r²SCAN run on FeCoPt2O6 (space group Cmmm) finished: formation energy = -0.92 eV atom⁻¹
PET-MAD-S 1.6 (machine-learned potential) run on Sb2Ga2STe5 (space group Cm) (remark: doubtful: it includes the strain energy of another functional's geometry) finished: formation energy = -0.21 eV atom⁻¹
r²SCAN run on YPd2Sn2 (space group P4/nmm) finished: formation energy = -0.75 eV atom⁻¹
vdW-DF-cx run on SrO2 (space group Pnma) (remark: doubtful: it includes the strain energy of another functional's geometry) finished: formation energy = -2.14 eV atom⁻¹ [measured: SrO2 (I4/mmm): formation enthalpy -633.6 kJ/mol (298 K, Kubaschewski thermochemical tables)]
GGA-PBEsol run on AgBiSb2Te4 (space group I4/mmm) finished: formation energy = -0.04 eV atom⁻¹
GGA-PBEsol run on Cr2AgS4 (space group C2/m) finished: formation energy = -0.54 eV atom⁻¹
PET-OMAD-S (machine-learned potential) run on Ti2GaC (space group R3m) finished: formation energy = -0.81 eV atom⁻¹
GGA-PBEsol run on RhAuIn4 (space group P4/mmm) finished: formation energy = -0.29 eV atom⁻¹
PET-MAD-S 1.6 (machine-learned potential) run on Mg6InBi5 (space group P-1) finished: formation energy = -0.15 eV atom⁻¹
vdW-DF2 run on Ag4In (space group I4/m) finished: formation energy = 0.01 eV atom⁻¹
r²SCAN run on Ti4GeN3 (space group P63/mmc) finished: formation energy = -1.63 eV atom⁻¹
MS1 run on VMoP2 (space group P-3m1) finished: formation energy = -0.67 eV atom⁻¹
r²SCAN run on Co2AgCu (space group I4/mmm) finished: formation energy = 0.32 eV atom⁻¹
GAM run on Fe3Co2Pt4 (space group C2/m) (remark: doubtful: it includes the strain energy of another functional's geometry) finished: formation energy = -0.16 eV atom⁻¹
GGA-PBEsol run on BaCaCu2Si2 (space group P-3m1) finished: formation energy = -0.33 eV atom⁻¹
HSE run on Ba4CaAg (space group P4/mmm) (remark: doubtful: it includes the strain energy of another functional's geometry) finished: formation energy = -0.05 eV atom⁻¹
GGA-PBEsol run on PbO2 (space group Pnma) finished: formation energy = -0.89 eV atom⁻¹ [measured: PbO2 (rutile, P42/mnm): formation enthalpy -277 kJ/mol (298 K)]
MS-B86bl run on ZrTiNb2N4 (space group P3m1) (remark: doubtful: it includes the strain energy of another functional's geometry) finished: formation energy = -1.28 eV atom⁻¹
r²SCAN run on In3GaP3Sb (space group Amm2) finished: formation energy = -0.33 eV atom⁻¹
GGA-PBEsol run on MoIr2 (space group Cmcm) finished: formation energy = -0.35 eV atom⁻¹
WC run on Al5N3As2 (space group C2) (remark: doubtful: it includes the strain energy of another functional's geometry) finished: formation energy = -0.82 eV atom⁻¹
MS2 run on M-YTaO4 (remark: doubtful: it includes the strain energy of another functional's geometry) finished: formation energy = -3.44 eV atom⁻¹ [measured: formation enthalpy -2067 kJ/mol (powder, 298 K, oxide melt solution calorimetry)]
SOGGA run on Pb2SeTe (space group R3m) finished: formation energy = -0.36 eV atom⁻¹
r²SCAN+rVV10 run on Fe4CoAl (space group P4/mmm) (remark: doubtful: it includes the strain energy of another functional's geometry) finished: formation energy = -0.13 eV atom⁻¹
LDA run on CdZnO2 (space group P3m1) finished: formation energy = -1.32 eV atom⁻¹
r²SCAN run on SrMg2PtGa (space group I4mm) finished: formation energy = -0.61 eV atom⁻¹
MACE-MPA-0 (machine-learned potential) run on Mn3SiC (space group I4/mcm) finished: formation energy = -0.28 eV atom⁻¹
r²SCAN run on In3Ga2P5 (space group I-4m2) finished: formation energy = -0.40 eV atom⁻¹
r²SCAN run on Sr3Ta2TiO9 (space group P-3m1) finished: formation energy = -3.28 eV atom⁻¹
LDA run on Cd6Te4SSe (space group Cm) (remark: doubtful: it includes the strain energy of another functional's geometry) finished: formation energy = -0.31 eV atom⁻¹
r²SCAN run on Ba2Ir2S3O (space group Pm) finished: formation energy = -1.35 eV atom⁻¹
r²SCAN run on Sr2AgSbO6 (space group I4/m) finished: formation energy = -1.91 eV atom⁻¹